| Crystal | Space group | Case | Method | Remark | Volume [Å³/atom] | experimental value |
|---|---|---|---|---|---|---|
| CH6F6N3P | No. 166 | - | r2SCAN+D4 | - | 9 | volume = 9.95 Å³/atom (diffraction) |
| HfCoSi | Pnma | -2% biaxial strain in the (010) plane | GGA-PBEsol | - | 14 | - |
| Pd3IrTe6 | Cm | - | GGA-PBEsol | - | 23 | - |
| NiWSe4 | P2/c | +0.75% uniaxial strain along [100] | HSE06 hybrid DFT | - | 19 | - |
| BaFe2Ga5 | No. 71 | - | SevenNet-l3i5 (machine-learned potential) | doubtful: it relaxed to a cell whose proportions differ from the given one's by over 8% | 20 | - |
| BaCaAl4Se4Te4 | No. 21 | - | r2SCAN meta-GGA | - | 31 | - |
| WCo5 | No. 38 | - | GGA-PBEsol | - | 11 | - |
| Rh3PtCu | No. 160 | at 2.5 GPa | r2SCAN meta-GGA | - | 14 | - |
| AuCuZn2 | No. 59 | - | HSEsol | - | 14 | AuCuZn2 (Fm-3m): volume = 14.26 Å³/atom (diffraction) |
| Fe3GeO4 | No. 121 | - | HSE06 hybrid DFT | not the ground state | 13 | - |
| Na2CdSiSe4 | No. 121 | - | r2SCAN meta-GGA | - | 28 | - |
| D019 Fe3Ge | - | spins parallel | GGA-PBEsol | - | 11 | Fe3Ge (P63/mmc): volume = 12.21 Å³/atom (diffraction) |
| A15 V3Pb | - | - | PET-OMat-S (machine-learned potential) | - | 16 | volume = 15.04 Å³/atom (diffraction) |
| CrNi5Cu2 | No. 139 | - | MACE-MPA-0 (machine-learned potential) | - | 11 | - |
| Cs2K3AuO2Te | No. 115 | - | GGA-PBEsol | - | 33 | - |
| Ti2MnFePt2Al2 | No. 115 | - | DFT-LDA | - | 13 | - |